Computed values

r2SCAN+D3(BJ) run on C14H16N2Se6 (P-1), under an applied pressure of 4 GPa (remark: doubtful) finished: hole mass (harmonic mean over directions) = 1.934 m_e
r2SCAN run on HfTa2VC3 (R3m) finished: lattice constant a = 3.119 Å, lattice constant c = 30.34 Å, density = 12.22 g/cm³, mean distance to the nearest neighbour = 2.168 Å, shortest distance from Ta to its first shell of neighbours = 2.201 Å, longest distance from Ta to its first shell of neighbours = 2.293 Å
N12 run on Na2BeSnP2 (P3m1) finished: bulk modulus = 43 GPa
PBEsol run on MgVO3 (R-3), spins ferromagnetic finished: volume = 9.8 Å³ per atom [expt.: MgVO3 (Cmmm): volume 13.88 Å³/atom (diffraction)]
CAM-B3LYP run on Sr4Li3AgTe4F4 (I-42m), -3% strain applied along the [110] axis finished: calculated band gap = 6.01 eV
r2SCAN run on IrRu7 (Fm-3m) finished: lattice constant a = 7.595 Å, density = 13.64 g/cm³, mean distance to the nearest neighbour = 2.685 Å, shortest distance from Ir to its first shell of neighbours = 2.685 Å, longest distance from Ir to its first shell of neighbours = 2.685 Å
HSE06 run on Zn2NF (I41/amd) finished: calculated smallest direct gap = 1.834 eV
PET-OMat-S (machine-learned potential) run on WPd3 (Pm-3n) finished: bulk modulus = 214 GPa